DFT results

LiBiSe₂ (P4mm); LDA; atomic volume: 23.5 Å3/atom
Al₃Sn (I4/mmm); PET-OMat-S (machine-learned potential); atomic volume: 19.7 Å3/atom
Zr₂N (P4₂/mnm), +1.2% uniaxial strain along [001]; GGA-PBEsol; atomic volume: 15.8 Å3/atom
Ti₂NbN₃ (I4/mmm); GGA-PBEsol; atomic volume: 9.7 Å3/atom
InGaSSe (P3m1), +1.2% biaxial strain in the (0001) plane; PBE+D3(BJ); atomic volume: 25.8 Å3/atom
MgZnO2 (P-4m2), -0.75% biaxial strain in the (001) plane; rigid-ion Morse (force field); atomic volume: 11.8 Å3/atom
ordered Mo₀.₂₅W₀.₇₅S₂ (Imm2), +1.2% uniaxial strain along [001]; PBE+D3(BJ); atomic volume: 17.5 Å3/atom
B20 RhGe (P213); SevenNet-0 (machine-learned potential); atomic volume: 15.1 Å3/atom; vs measured: RhGe (Pnma): volume 15.01 Å³/atom (diffraction)
Tl₂As₂SnS₆ (P-3); optB88-vdW; atomic volume: 26.8 Å3/atom; vs measured: volume 25.17 Å³/atom (diffraction)
CsCuCl₂ (Cmcm); r²SCAN; atomic volume: 27.0 Å3/atom
WPt (P4/mmm); LDA; atomic volume: 14.8 Å3/atom
B2 TiZn (Pm-3m), +1.6% biaxial strain in the (001) plane; GGA-PBEsol; atomic volume: 15.0 Å3/atom
Fe₅Co₄Pt (P4/mmm); LDA; atomic volume: 11.1 Å3/atom
Hf₂ZrTiO₈ (P-4m2); PET-OMat-S (machine-learned potential); atomic volume: 11.1 Å3/atom
Na₃SI (Pm-3m), started as Pm-3m; r²SCAN+D3(BJ); atomic volume: 28.4 Å3/atom
w-BN (P6₃mc), +2.4% biaxial strain in the (0001) plane; PET-OMAD-S (machine-learned potential); atomic volume: 6.1 Å3/atom; vs measured: unstrained BN (F-43m): volume 5.91 Å³/atom (diffraction)